compound; space group; case; theory; remark; result; lab value
MoCo2B4; Immm; -; r²SCAN; -; density of states within about 0.2 eV of the Fermi level 0.257 states/eV per atom; -
Na2SeO3 (disodium selenite); P321; -; GGA-PBE; -; theoretical band gap 4.08 eV; -
BaSn (001) surface; Cmcm; 9.4 Å thick; GGA-PBE; -; "mean distance to the nearest neighbour 3.312 Å; distance between the film's outermost nuclei 7.417 Å; shortest distance between two atoms 2.923 Å"; -
W3MoS8; Pmm2; Sb substituting for S (site 1 of 4), 1 in 16; optB88-vdW; doubtful: it includes the strain energy of another functional's geometry; substitution energy 3.18 eV; -
monoclinic KO3Cl (010) surface; P2_1/m; 11.2 Å thick; optB86b-vdW; doubtful: it includes the strain energy of another functional's geometry; surface energy 0.33 J/m²; -
TiTaAl2; Cmmm; -; GGA-PBEsol; -; density of states within about 0.4 eV of the Fermi level 0.625 states/eV per atom; -
CoNi3Si8; Cmmm; neutral Si interstitial, 24-atom cell; WC; -; density of states within about 0.4 eV of the Fermi level 0.289 states/eV per atom; -
BaAg4Sb2; R-3m; V_Ag (q = 0) defect (10-fold site), vs. pure elements, 28 atoms/cell; PET-MAD-S 1.6 (machine-learned potential); -; defect formation energy 0.29 eV; -
Zn2As3I; C2/c; (001) surface, 3.9 Å film; HSE06@PBE; -; electron affinity 3.62 eV; -
ordered GeS0.5Se0.5 (010) surface; Cm; 5.8 Å thick; RPBE; -; ionization potential 4.56 eV; GeS0.5Se0.5 (alloy, Pnma): ionisation energy = 5.6 eV (XPS)
VCoCu (010) surface; Imm2; 3.5 Å thick; r2SCAN+rVV10; -; work function 4.50 eV; -
Bi2InSbTe3Se3; -; Sb_Bi (q = 0) defect (next to 4 Se and 2 Te) in a sheet, vs. pure elements, 20 atoms/cell; SevenNet-l3i5 (machine-learned potential); -; defect formation energy 0.28 eV; -
ScVTa2O8; Imm2; -; GGA-PBEsol; -; "density 7.112 g/cm³; mean distance to the nearest neighbour 1.975 Å; lattice constant a 6.642 Å; lattice constant b 6.698 Å; lattice constant c 6.149 Å; mean distance from V to its 6 nearest neighbours 2.015 Å"; -
ScInO3 (0001) surface; R-3; 4.8 Å thick; GGA-PBEsol; -; ionization potential 5.42 eV; -
Zr2Pt2GeSi; R3m; Ag substituting for Pt (next to 1 Ge, 3 Si and 4 Zr), 1 in 8; GGA-PBE; -; "lattice constant a 4.371 Å; lattice constant c 21.39 Å; mean distance from the doped site to its 8 nearest neighbours 2.705 Å; change in volume per atom 0.646 %"; -
NaTh3; Pm-3m; Zr_Na defect, 1/8 substitution; GGA-PBEsol; -; density of states within about 0.4 eV of the Fermi level 1.460 states/eV per atom; -